DFT (PBE) predicts that monoclinic LiBiO$_{3}$ (lithium bismuthate) (C2/c) has a mean distance from the Bi site to its 6 nearest neighbours of 2.155 Å.
DFT (PBEsol) gives tetragonal Mn$_{3}$Zn$_{2}$Tl (P4/mmm) a density of states within about 0.2 eV of the Fermi level of 0.685 states/eV per atom, a spin polarisation near the Fermi level of -43.28 % and a largest spin moment on one atom of 3.490 μB.
rVV10 gives trigonal WMoSTe$_{3}$ (P3m1) (uniaxial strain ∥ [1$\bar{1}$00]: -1%) a lowest optical phonon at the zone centre (negative if imaginary) of 22.01 cm⁻¹.
In experiments on Fe0.5Ni0.5 (alloy, Fm-3m), the ordered moment is 2.6 μB (for Fe, neutron diffraction and magnetometry). DFT (r2SCAN) gives NiFe (R-3m) a density of states within about 0.2 eV of the Fermi level of 0.845 states/eV per atom, a mean Fermi velocity of 3.798 10⁵ m/s, a spin polarisation near the Fermi level of -68.74 % and a largest spin moment on one atom of 2.808 μB.
HSE06@PBE gives orthorhombic Mg$_{2}$Cd$_{3}$Hg$_{3}$Se$_{8}$ (P222) a calculated smallest direct gap of 1.237 eV.
Measurements on Cd0.8Hg0.2Te (alloy, F-43m) find a band gap of 1.05 eV (300 K, optical transmission). DFT (PBEsol) gives monoclinic ordered Cd$_{0.8}$Hg$_{0.2}$Te (Cm) a calculated smallest direct gap of 0.325 eV.
DFT (PBEsol) gives orthorhombic CHf$_{2}$O$_{6}$ (C222) (remark: without LO-TO splitting) a highest zone-center phonon of 1134 cm⁻¹.
DFT (PBEsol) gives trigonal MgCdZn$_{2}$S$_{4}$ (P3m1) a calculated band gap of 1.62 eV.
r2SCANh gives Sr3SiSe (P3m1) (at 2 GPa) a calculated band gap of 1.26 eV.
In experiments on unstrained AgAl (R-3m), the volume is 17.18 Å³/atom (diffraction). r2SCAN+D3(BJ) predicts that hexagonal AgAl (P$\bar{6}$m2) (biaxially strained by +2.4% in the (0001) plane) has a volume of 16.6 Å³ per atom.
DFT (PBE) predicts that hexagonal CoSi (cobalt monosilicide) (P6$_{3}$/mmc) (initially NiAs-type) has a volume of 12.5 Å³ per atom.
r2SCAN+D3(BJ) predicts that PAsO4 (Pnma) (-2% biaxial strain in the (100) plane) has a longest distance from P to its first shell of neighbours of 1.564 Å and a strain normal to the (100) plane of 1.861 %.